{"formula": "In3Ga2AlP6", "sg": "Pm", "case": "+2.25% shear strain between [010] and [100]", "xc": "DFT-PBEsol", "electron effective mass [m_e]": 0.10}
{"formula": "open-framework silicon (Si24)", "xc": "GLLB-SC", "hole conductivity effective mass (directional harmonic mean) [m_e]": 0.317, "experiment": "Si (Fd-3m): hole mass = 0.5 m_e (density-of-states)"}
{"formula": "In2Ge2S7", "sg": "Fd-3m", "case": "at 4 GPa", "xc": "SOGGA", "atomic volume [Å³ per atom]": 19.1}
{"formula": "monoclinic copper germanium sulfide", "sg": "Cc", "case": "+2.25% shear strain between [001] and [010]", "xc": "hybrid DFT (HSE06)", "computed smallest valence-to-conduction band gap at the same k-point [eV]": 1.437, "energy relative to the unstrained structure [meV atom⁻¹]": 1.128, "stress in shear [GPa]": 0.887, "experiment": "unstrained Cu2GeS3 (Cc): band gap = 1.65 eV (powder, 295 K, quantum-efficiency edge)"}
{"formula": "Pb2HgS2Cl2", "sg": "C2/m", "case": "+1% biaxial strain in the (001) plane", "xc": "DFT (r2SCAN)", "atomic volume [Å³ per atom]": 30.1}
{"formula": "HfTiCo2B6", "sg": "C2/m", "case": "at 5 GPa", "xc": "hybrid DFT (HSE06)", "computed band-gap energy [eV]": 0.00}
{"formula": "Pt2Ni3In4", "sg": "P3m1", "xc": "hybrid DFT (HSE06)", "ΔEf [eV per atom]": -0.31}
{"formula": "Ti2V3Fe", "sg": "R-3m", "xc": "hybrid DFT (HSE06)", "stiffness matrix element C33 [GPa]": 331.0, "stiffness matrix element C44 [GPa]": 88.46, "Poisson's ratio (Voigt–Reuss–Hill average)": 0.320, "polycrystalline longitudinal elastic wave velocity vl [km/s]": 7.039, "polycrystalline transverse sound velocity [km/s]": 3.624, "Debye temperature ΘD from the average sound velocity [K]": 503.5}
{"formula": "Zr4FeN2", "sg": "Cmcm", "case": "spins alternating (001) planes", "xc": "hybrid DFT (HSE06)", "computed band-gap energy [eV]": 0.00}
{"formula": "MgBe3S3Se", "sg": "Pmm2", "xc": "PET-OMat-S (machine-learned potential)", "atomic volume [Å³ per atom]": 17.1}
{"formula": "Zr8C4O", "sg": "P-4m2", "case": "+1.5% biaxial strain in the (001) plane, other dimensions held", "xc": "DFT-PBEsol", "DOS within ~0.4 eV of EF [states/eV per atom]": 0.562, "energy relative to the unstrained structure [meV atom⁻¹]": 9.127, "mean in-plane stress σ∥ (positive = tensile) [GPa]": 6.308}
{"formula": "VWS3Se", "sg": "R3m", "case": "on the lattice of NbWS3Se", "xc": "vdW-DF2", "magnetic moment [Bohr magnetons per atom]": 0.15}